DFT results

crystal & symmetry & method & atomic volume [Å³/atom] & experiment \\
\hline
C40 VSi2 & P6222 & SOGGA & 12.3 & volume = 12.82 Å³/atom (diffraction) \\
ScPO$_3$ & No. 160 & SevenNet-0 (machine-learned potential) & 14.5 & - \\